{"formula": "HfO2", "sg": "P42/nmc, #137", "experiment": "HfO2 (P21/c): volume = 11.53 Å³/atom (diffraction)", "xc": "PBE", "cell volume per atom [A^3/atom]": 11}
{"formula": "TaNbC2", "sg": "P-6m2", "case": "P-6m2 order with 33% unlike pairs", "xc": "PBEsol", "remark": "doubtful", "average DOS within approximately ±0.4 eV of the Fermi level [states/eV per atom]": 0.450}
{"formula": "PbSnSe2", "sg": "R-3m, #166", "case": "at 8 GPa", "xc": "PBE", "cell volume per atom [A^3/atom]": 26}
{"formula": "ordered Sc0.5Al0.5N", "sg": "R-3m, #166", "xc": "r2SCAN", "remark": "doubtful: it includes the strain energy of another functional's geometry", "formation energy from the elements [eV per atom]": -1.8}
{"formula": "willemite-II Si3N4", "sg": "I-43d", "case": "at 5 GPa", "experiment": "Si3N4 (P63/m) at ambient pressure: volume = 10.39 Å³/atom (150 K, diffraction)", "xc": "GFN1-xTB (tight binding)", "cell volume per atom [A^3/atom]": 10}
{"formula": "Si3C", "sg": "P3m1, #156", "case": "at 4.5 GPa", "xc": "PBEsol", "average DOS within approximately ±0.4 eV of the Fermi level [states/eV per atom]": 0.275}
{"formula": "Na2VNbO6", "sg": "Fm-3m", "xc": "r2SCAN", "remark": "doubtful", "hole effective mass mh* harmonically averaged over directions [mₑ]": 1.550}
{"formula": "SrN2", "sg": "I4/mmm, #139", "xc": "PBEsol+D3(BJ)", "cell volume per atom [A^3/atom]": 14}
{"formula": "MgCd2PAs", "sg": "P3m1, #156", "case": "+1.2% uniaxial strain parallel to [11-20]", "xc": "PBEsol", "lattice parameter along the a axis [Å]": 4.211, "unit-cell parameter c [Å]": 6.784, "ρ_calc [g/cm^3]": 5.609, "average nearest-neighbor distance [Å]": 2.680, "shortest Cd nearest-neighbour distance [Å]": 2.625, "longest Cd bond length in the first coordination shell [Å]": 3.047}
{"formula": "Ge2As2S2Te3", "sg": "Cm, #8", "xc": "PBE", "cell volume per atom [A^3/atom]": 28}
{"formula": "CoNi", "sg": "P4/mmm, #123", "case": "(001) biaxial strain, ε∥ = +1.5%, ε⊥ = 0", "xc": "PBEsol", "average nearest-neighbor distance [Å]": 2.463, "shortest Ni nearest-neighbour distance [Å]": 2.465, "longest Ni bond length in the first coordination shell [Å]": 2.480}
{"formula": "V2WHf2C5", "sg": "R-3m, #166", "xc": "MACE-MPA-0 (machine-learned potential)", "cell volume per atom [A^3/atom]": 11}